First-principles data

formula & space group & system & theory & remark & result & measured \\
\hline
antifluorite Rb$_2$Te & Fm$\bar{3}$m & -3% uniaxial deformation along [001], cell otherwise fixed & DFT-PBE & - & E$_{strain}$ 3.235 meV/atom; uniaxial tensile stress (negative in compression) -0.669 GPa & - \\
face-centered tetragonal In & - & - & PET-OMat-S (machine-learned potential) & - & cell volume per atom 27.5 Å³/atom & volume = 26.02 Å³/atom (diffraction) \\
InBNAs & R3m & - & LAK & - & avg. Fermi velocity v$_F$ 9.895 10⁵ m/s & - \\
AlB2N3 & I-4m2 & +1% biaxial strain in the (100) plane & GW (G0W0 from PBE) & - & calculated E$_{gap}$ 4.45 eV & - \\
CaMg3S4 & Pm-3m & - & DFT-PBE & - & cell volume per atom 19.4 Å³/atom & - \\
zincblende BP & - & - & PBE+D3 & - & calculated E$_{gap}$ 1.35 eV & band gap = 2.0 eV (298 K) \\
AuPd$_2$CuSn$_2$ & P$\bar{3}$m1 & - & PET-MAD-S 1.6 (machine-learned potential) & doubtful: the cell is unstable against strain in DFT & elastic stiffness c11 145.2 GPa; elastic stiffness c12 109.1 GPa; elastic stiffness c13 75.59 GPa; elastic stiffness c33 182.0 GPa; elastic stiffness c44 3.06 GPa & - \\
BaAlGeH & P3m1 & +0.8% uniaxial strain along [0001] & DFT-PBEsol & - & lattice parameter a 4.323 Å; unit-cell edge length c 5.143 Å; ρ 4.745 g/cm^3; average distance from each atom to its closest neighbor 2.149 Å; shortest H–neighbor distance in the first coordination shell 1.743 Å; first-shell H bond distance (max.) 1.743 Å & unstrained BaAlGeH (P3m1): a = 4.345, c = 5.216 Å (300 K, diffraction) \\
2H delafossite AgInO$_2$ & - & - & PET-OMAD-S (machine-learned potential) & - & elastic stiffness c44 10.39 GPa; Poisson's ratio (Hill) 0.384 & - \\
CdCu2S2 & I4/mmm & - & DFT-PBE & - & average DOS within approximately ±0.2 eV of the Fermi level 0.378 states/eV per atom & - \\
LiF & Fm-3m & at 15 GPa & DFT-PBE & - & compression modulus 125 GPa & LiF (Fm-3m) at ambient pressure: bulk modulus = 66.7 GPa (length change) \\
NiCuGa & P3m1 & - & DFT-PBEsol & - & average DOS within approximately ±0.2 eV of the Fermi level 0.561 states/eV per atom; avg. Fermi velocity v$_F$ 4.776 10⁵ m/s; polycrystalline shear modulus in the Voigt-Reuss-Hill approximation 45.93 GPa; Young's modulus E in the Hill approximation 125.0 GPa; elastic stiffness c11 200.3 GPa; elastic stiffness c12 121.8 GPa & - \\
InAl$_2$P$_2$N & P3m1 & - & PET-OMAD-S (machine-learned potential) & - & elastic stiffness c44 34.36 GPa; Poisson's ratio (Hill) 0.304; empirical Vickers hardness estimate 6.351 GPa; isotropic aggregate V$_P$ 6.395 km/s; v$_t$ (polycrystal) 3.395 km/s; elastic-constant Debye temperature T$_D$ 426.6 K & - \\
rutile-type SiO$_2$ & - & ε_[110] = -1%, uniaxial & non-SCC DFTB (tight binding) & - & cell volume per atom 7.4 Å³/atom & unstrained SiO2 (P42/mnm): volume = 7.75 Å³/atom (diffraction) \\
Au & - & - & PBE+D3 & - & cell volume per atom 17.2 Å³/atom & volume = 16.88 Å³/atom (293 K, diffraction) \\
3R-CuAlO$_2$ & - & ε_[11$\bar{2}$0] = +1.5%, uniaxial & DFT-PBEsol & - & lowest Γ-point phonon frequency excluding acoustic modes (imaginary reported as negative) 152.8 cm-1; direction-averaged lattice contribution to the thermal conductivity at 300 K 55.86 W m⁻¹ K⁻¹; 300 K lattice thermal conductivity (LTC) transverse to the c axis 49.88 W m⁻¹ K⁻¹; lattice thermal conductivity κ$_L$ along c at 300 K 67.80 W m⁻¹ K⁻¹; orientation-averaged phonon thermal conductivity at 300 K for isotopically pure material 56.63 W m⁻¹ K⁻¹ & unstrained CuAlO2 (delafossite, R-3m): thermal conductivity = 3.5 W/(m K) (298 K, bulk material), thermal conductivity = 3.5 W/(m K) (298 K) \\